Heusler TiCu2Al (biaxially strained by +1% in the (110) plane) was studied in HISS (remark: without LO-TO splitting), where its top zone-centre optical mode equals 302 cm^-1. Within HSE06, Rb2PdOSe in Imm2 is found to have a theoretical minimum direct energy gap of 2.798 eV. Within HSE12s, Sc3Cu2Zn3 in P-62m is found to have a V/N of 17.9 Å³ per atom. Within PET-OMAD-S+D3(BJ) (machine-learned potential), ordered Na0.5Li0.5ScTe2 in I-4 (cell parameters taken from NaLiGa2Te4) (remark: without LO-TO splitting) is found to have a top zone-centre optical mode of 375 cm^-1. ordered Sn0.6Si0.4 in R-3m was studied in r²SCAN, where its E_form equals 0.13 eV/atom. KInCl4 in I-4 was studied in r²SCAN, where its minimum optical phonon frequency ω_min at the Γ point (imaginary modes negative) equals -47.90 cm^-1. Au2InO4 in I41/a was studied in r²SCAN (remark: without LO-TO splitting), where its top zone-centre optical mode equals 557 cm^-1. Within PBEsol, WTiSi3C5 in P3m1 (-2.4% uniaxial deformation along [11-20], cell otherwise fixed) (remark: without LO-TO splitting) is found to have a top zone-centre optical mode of 841 cm^-1. B2NP in P3m1 (under 4 GPa pressure) was studied in LDA (VWN) (remark: doubtful: the gap is so narrow that the bands may be crossed or inverted), where its theoretical band gap equals 0.11 eV. BaPtNi in Imma was studied in r²SCAN, where its V/N equals 19.6 Å³ per atom. Within PET-OMAD-S (machine-learned potential), ordered KLiSe0.25S0.25Te0.5 in I4mm is found to have a V/N of 25.7 Å³ per atom. Within r2SCAN+D3(BJ), Cs2ZnCl2Br2 in I4/mmm is found to have an effective mass of electrons of 0.51 m_0. Ba2CaSrTaNbO9 in P3m1 was studied in r²SCAN (remark: doubtful: the cell and its end members may not have kept one structure), where its energy of mixing ΔE_mix (reference states: Ba3SrTaNbO9 and Ca3SrTaNbO9, both in space group P3m1) equals 17.4 meV atom⁻¹. monoclinic BaCO3 was studied in PBEsol, where its minimum optical phonon frequency ω_min at the Γ point (imaginary modes negative) equals 62.96 cm^-1, its mean high-frequency relative permittivity equals 2.849 and its polarization-averaged long-wavelength refractive index equals 1.688. Experiment gives BaCO3 (witherite, Pnma) a refractive index of 1.6 (powder, pigment, direction-averaged). Within PET-OMAD-S (machine-learned potential), Na3In3SeS5 in P31m (under 2 GPa pressure) is found to have a minimum optical phonon frequency ω_min at the Γ point (imaginary modes negative) of 83.12 cm^-1. Within PET-OMAD-S+D3(BJ) (machine-learned potential), rock-salt BaTe in Fm-3m (at 2 GPa) is found to have an average κL at 300 K of 12.32 W/(m K) and a lattice thermal conductivity (κxx + κyy + κzz)/3 at 300 K with one isotope per element of 12.57 W/(m K). CdAu2Al in P4/mmm was studied in MACE-MPA-0 (machine-learned potential) (remark: doubtful: it relaxed to a cell whose proportions differ from the given one's by over 8%; without LO-TO splitting), where its top zone-centre optical mode equals 166 cm^-1. Within LDA, BaScGeF in P4/nmm (on the lattice of BaAlGeF) is found to have a DOS within ~0.2 eV of EF of 0.495 states/eV per atom. Within r²SCAN, InAu2Sb in Pm (uniaxial [010] strain of -0.75%) is found to have a cell parameter a of 4.179 Å, a b-axis length of 3.899 Å, a cell parameter along the c axis of 5.577 Å, a density of 11.84 g cm⁻³, a mean nearest-neighbor separation of 2.802 Å and a shortest center-to-vertex distance in the Sb coordination polyhedron of 2.806 Å. Within r²SCAN, SiC in P42/mnm (biaxially strained by -0.8% in the (001) plane) is found to have a V/N of 10.6 Å³ per atom. Experimentally, unstrained SiC (R3m) has a volume of 10.33 Å³/atom (diffraction). MoPAs in C2/m was studied in PBEsol, where its DOS within ~0.2 eV of EF equals 0.247 states/eV per atom, its GH equals 111.8 GPa, its Hill-averaged Young's modulus equals 277.2 GPa, its Poisson's ratio from the Hill-averaged bulk and shear moduli equals 0.240, its vL (polycrystal) equals 6.698 km/s and its aggregate shear-wave velocity VS equals 3.918 km/s. Mg3BN3 in P4/mmm was studied in PBEsol, where its bulk modulus B equals 119 GPa. Within PBEsol, CdAlPS in R3m is found to have a V/N of 22.2 Å³ per atom. Within HSE06, ScO2 in C2/m (remark: without LO-TO splitting) is found to have a top zone-centre optical mode of 1044 cm^-1.